r²SCAN+rVV10 gives PbSnO₂ (Pmmn, No. 59) (on the lattice of BaSnO2) an average nearest-neighbor distance ⟨d_NN⟩ of 2.105 Å and a mean Pb-site bond distance (CN = 6) of 2.596 Å.

HSE06+BSE predicts that moganite (SiO2) (C2/c) (-3% uniaxial strain along [100]) has a binding energy E_bind of the lowest momentum-direct exciton of 1.067 eV and a refractive index n at 589 nm with electron-hole interaction of 1.612. In experiments on unstrained SiO2 (cristobalite), the refractive index is 1.487 (at 589 nm). In experiments on unstrained SiO2 (α-quartz, P3121), the exciton binding energy is 0.6 eV (single crystal, approximate, absorption edge minus first exciton peak).

rVV10 predicts that NbTiMoSe₆ (P3m1, No. 156) has a total magnetic moment per atom of 0.0 Bohr magnetons per atom.

HSE06 predicts that NbMoAl6 (P4/mmm) (-1.5% uniaxial strain along [001]) has a density of states N(E) averaged over approximately E_F ± 0.2 eV of 0.313 states/eV per atom, an E_strain of 3.119 meV/atom and a stress along the uniaxial loading direction (positive for tension) of -4.340 GPa.

r²SCAN gives Mg₃CdZn₃O₇ (R3m, No. 160) (-2.4% biaxial strain in the (0001) plane) a unit-cell parameter a of 3.182 Å, a cell parameter along the c axis of 57.68 Å, a calculated density of 4.860 g/cc, an average nearest-neighbor distance ⟨d_NN⟩ of 1.966 Å, a shortest O–neighbor distance in the first coordination shell of 1.934 Å and a maximum distance from O to its first-shell neighbors of 2.195 Å.

LDA predicts that C₂Br₃N (P2₁/c, No. 14) (at 1.5 GPa) (remark: doubtful) has a directionally averaged hole effective mass (harmonic mean) of 2.649 m0.

optB88-vdW predicts that Ti₄CoNi₃Si₄ (Pm, No. 6) has a density of states N(E) averaged over approximately E_F ± 0.4 eV of 0.666 states/eV per atom.

PBEsol predicts that Sc₂GaAlN₄ (I4̄, No. 82) (+3% uniaxial strain along [110], other dimensions held) (remark: without LO-TO splitting) has a highest-frequency Γ mode without LO–TO splitting of 613 1/cm.

r²SCAN gives Ca₃Ag₂Zn₂P₄ (P3̄m1, No. 164) an E_form of -0.8 eV per atom.

HSE06 gives Ca₂MgRu₂ (Immm, No. 71) a theoretical band gap E_g of 0.0 eV.

PBEsol gives MgHg₆Se₅Te₂ (R3m, No. 160) a volume per atom of 30 Å³ per atom.

r²SCAN predicts that La₃Fe₂O₃P₂ (I4/mmm, No. 139) (remark: doubtful: the differences between the cells may be largely numerical noise or rounding) has a shortest P–neighbor distance in the first coordination shell of 1.858 Å and a maximum distance from P to its first-shell neighbors of 1.858 Å.

rVV10 predicts that C₄H₆N₄O₄ (R3̄, No. 148) (at 6 GPa) has a frequency of the lowest Γ-point optical mode (negative values denote imaginary frequencies) of 58.93 1/cm.

HSE06 predicts that LiLuS2 (R-3m) (-1.5% biaxial strain in the (0001) plane) has a lattice strain Δd/d_0 of the (0001) planes of 0.779 %.

r²SCAN+D3(BJ) predicts that LaSeCl (Pmmn, No. 59) (on the lattice of YSeCl) (remark: doubtful) has a directionally averaged hole effective mass (harmonic mean) of 0.557 m0.

MACE-MPA-0 (machine-learned potential) gives CaAs (P6̄2m, No. 189) (-1% uniaxial strain along [0001]) a volume per atom of 26 Å³ per atom. In the lab, unstrained CaAs (P-62m) shows a volume of 26.39 Å³/atom (diffraction).